DFT results

r²SCAN predicts that NiCuAl [Cmcm] (remark: without LO-TO splitting) has a maximum zone-center phonon frequency (no LO-TO splitting) of 347 1/cm.
GGA-PBEsol predicts that KGdTe2 [R-3m] (+0.8% uniaxial strain along [0001]) has a unit-cell edge length a of 4.453 angstrom, a cell parameter along the c axis of 24.46 angstrom, a ρ_calc of 5.355 g/cm3, a mean nearest-neighbour (NN) spacing of 3.192 angstrom, a distance from tellurium to the closest atom in its first coordination shell of 3.093 angstrom and a distance from Te to its farthest first-shell neighbor of 3.488 angstrom. In experiments on unstrained KGdTe2 (R-3m), a = 4.497 Å (single crystal, single-crystal X-ray diffraction).
SevenNet-l3i5 (machine-learned potential) gives Cs2SnTeO6 [R3] a softest optical mode frequency at q = 0 (negative if unstable) of 77.14 1/cm.
GGA-PBEsol predicts that ordered Mg0.5Hg0.5Si0.5Ge0.5As2 [I-4] has a heat of formation of -0.1 eV/atom.
MS0 predicts that PdTeSe [Pmn2_1] has a heat of formation of -0.3 eV/atom.
PET-OMat-S (machine-learned potential) gives Ca4Fe [Pm-3m] (in the Ca4Pt lattice) (remark: without LO-TO splitting) a maximum zone-center phonon frequency (no LO-TO splitting) of 223 1/cm.
HSE06 predicts that MnCo [Pmma] has an average volume per atom of 10 A^3/atom.
rev-vdW-DF2 gives MoCu2 [I4/mmm] (in the NbCu2 lattice) a D(E) averaged from about 0.2 eV below to about 0.2 eV above EF of 0.681 states/eV per atom and an average electron speed at the Fermi level of 4.989 10⁵ m/s.
r2SCAN+rVV10 gives ordered CuGeS0.5Te1.5 [R3m] an average volume per atom of 21 A^3/atom.
r²SCAN predicts that chalcopyrite AgAlS2 [I-42d] (+2.4% biaxial strain in the (110) plane) has an elastic strain energy of 7.996 meV atom⁻¹ and a mean in-plane stress (negative in compression) of 2.543 GPa.
HISS+SOC gives NbCd2 [P6/mmm] a computed bandgap energy of 0.0 eV.
HISS gives Pb4SnS4Se [R-3m] ((0001)-plane biaxial strain: +2%, cell clamped out of plane) a computed Eg (direct) of 0.864 eV, an elastic strain energy of 8.459 meV atom⁻¹ and a mean in-plane stress (negative in compression) of 2.464 GPa.
rVV10 gives ordered Hf0.2Zr0.8Se2 [P-3m1] (+2% uniaxial deformation along [11-20]) a softest optical mode frequency at q = 0 (negative if unstable) of 13.59 1/cm.
MACE-MPA-0 (machine-learned potential) predicts that TaW2Ti2 [I4/mmm] has an elastic stiffness c44 of 33.00 GPa, a Poisson's ratio (Hill) of 0.329, a polycrystalline longitudinal elastic wave velocity vl of 3.771 km s⁻¹, a polycrystalline transverse sound velocity of 1.904 km s⁻¹ and a Debye temperature ΘD from the average sound velocity of 248.2 K.
GGA-PBEsol predicts that NaAgLi2ZrO4 [Cm] has a mean clamped-ion dielectric constant of 4.225 and an orientationally averaged refractive index in the long-wavelength limit of 2.055.
MS0 predicts that CaLa2Se3 [P-3m1] has a D(E) averaged from about 0.2 eV below to about 0.2 eV above EF of 0.362 states/eV per atom.